Computed values

compound & space group & case & theory & remark & result & lab value \\
\hline
Hf2NbAlC4 & Pmmm & - & PET-OMAD-S (machine-learned potential) & - & Voigt–Reuss–Hill shear modulus 156.6 GPa; modulus of elasticity (Hill average) 384.3 GPa; Hill-averaged Poisson ratio 0.227; longitudinal sound speed in the polycrystalline material 6.818 km/s; transverse sound velocity vt of the polycrystalline aggregate 4.053 km/s; elastic Debye temperature θD 593.2 K & - \\
TiPt₂S₂Se₄ & P3m1, #156 & at 4 GPa & GFN1-xTB (tight binding) & without LO-TO splitting & highest-frequency Γ mode without LO–TO splitting 286 cm-1 & - \\
AgRhTe₂ & R3̄m, #166 & - & r²SCAN & without LO-TO splitting & highest-frequency Γ mode without LO–TO splitting 226 cm-1 & - \\
LaBr₂I & Cmcm, #63 & - & HSE06 & doubtful: it relaxed to a cell whose proportions differ from the given one's by over 8% & B0 9 GPa & - \\
Lu₂CrO₆ & I4̄2m, #121 & - & PBEsol & without LO-TO splitting & highest-frequency Γ mode without LO–TO splitting 967 cm-1 & - \\
SrPbTi₂O₆ & Pmm2, #25 & - & r²SCAN & - & cell volume per atom 12.4 Å^3/atom & - \\
Ti₆Sn₂O & Fm3̄m, #225 & - & HSE06 & - & cell volume per atom 15.8 Å^3/atom & - \\
MAX-phase V₂GaC & - & - & PBEsol & - & density of states within about 0.2 eV of the Fermi energy 0.559 states/eV per atom & - \\
Li₂AlO₂F & P3̄m1, #164 & - & PBEsol & without LO-TO splitting & highest-frequency Γ mode without LO–TO splitting 766 cm-1 & - \\
ZrWGeSi₃ & P4mm, #99 & - & PBEsol & without LO-TO splitting & highest-frequency Γ mode without LO–TO splitting 353 cm-1 & - \\
ordered In₀.₅Al₀.₅P₀.₅As₀.₅ & Pmm2, #25 & -2.4% biaxial strain in the (010) plane & BEEF-vdW & - & cell volume per atom 24.2 Å^3/atom & - \\
BeHg₃TeS₃ & R3m, #160 & - & r²SCAN & - & cell volume per atom 24.8 Å^3/atom & - \\
Cu₂ZnSnSe₃Te & Cm, #8 & +2.4% biaxial strain in the (001) plane, other dimensions held & LDA & - & theoretical electronic band gap 0.00 eV & - \\
ZrNbV₄ & F4̄3m, #216 & +1% uniaxial strain along [111], other dimensions held & r²SCAN & - & lowest optical-branch frequency at the BZ center (negative for an imaginary mode) 145.2 cm-1 & - \\
SrHfF6 & Fm-3m & started as R-3 & r²SCAN & - & formation energy -4.13 eV atom⁻¹ & - \\
Ba₂Cu₂Cd₂S₅ & C2/m, #12 & -1% uniaxial strain along [001] & r²SCAN & - & first-shell Cu bond distance (max.) 2.293 Å; average transverse strain 0.227 % & - \\
Mo₄CoP & I422, #97 & - & r²SCAN & - & ρab (phonon-limited, 300 K) 145.6 μΩ·cm; e-ph resistivity at room temperature (I ∥ c) 122.8 μΩ·cm; electron-phonon interaction constant lambda 0.802; electron mean free path at room temperature 1.500 nm & - \\
Sc₃As₂S & Immm, #71 & at 5 GPa & LDA & - & density of states within about 0.2 eV of the Fermi energy 0.280 states/eV per atom & - \\
Li₄RaSb₂ & R3̄m, #166 & -0.5% biaxial strain in the (0001) plane & r²SCAN & without LO-TO splitting & highest-frequency Γ mode without LO–TO splitting 365 cm-1 & - \\
CaTe & P6₃/mmc, #194 & at 1.5 GPa & PBEsol & - & cell volume per atom 30.5 Å^3/atom & CaTe (Fm-3m) at ambient pressure: volume 31.93 Å³/atom (diffraction) \\
γ-Nb₄N₃ & - & - & PET-OMat-S (machine-learned potential) & - & lowest optical-branch frequency at the BZ center (negative for an imaginary mode) 79.01 cm-1 & - \\
TiNbVW & F4̄3m, #216 & at 3 GPa & LDA & - & cell volume per atom 14.8 Å^3/atom & - \\
KZn₂BS₃Cl₂ & R32, #155 & - & LDA & doubtful & harmonic average of the effective mass of holes over crystal directions 0.948 m_0 & - \\
Zr₃RhNi₂ & P4/mmm, #123 & - & WC & - & density of states within about 0.2 eV of the Fermi energy 1.100 states/eV per atom & - \\
ordered Sn₀.₂₅Si₀.₃₇₅Ge₀.₃₇₅ & Pm, #6 & +2% uniaxial strain along [001], other dimensions held & ωB97X & - & theoretical smallest direct gap 4.835 eV & - \\
BaSiP₂O₈ & C2/m, #12 & - & GW (G0W0 from HSE06) & - & theoretical smallest direct gap 8.726 eV & - \\
Ti₆CoSe₂ & P6̄2m, #189 & - & AM05 & - & cell volume per atom 15.0 Å^3/atom & - \\
Sn3Ge8Pb & P3m1 & -0.75% biaxial strain in the (11-20) plane & r²SCAN & - & lowest optical-branch frequency at the BZ center (negative for an imaginary mode) 26.75 cm-1 & - \\
Lu₂WO₆ & I4̄2m, #121 & - & PBEsol & - & B0 143 GPa & - \\
In₂AlPSb₂ & Cm, #8 & at 2 GPa & r²SCAN0 & - & theoretical electronic band gap 2.03 eV & - \\
SrNi₂Si & R3̄m, #166 & - & HSE12 & - & density of states within about 0.2 eV of the Fermi energy 0.471 states/eV per atom; average band velocity magnitude at EF 6.539 10⁵ m/s & - \\
L12 Pt3In & Pm-3m & - & SCAN & - & cell volume per atom 15.7 Å^3/atom & volume 15.86 Å³/atom (diffraction) \\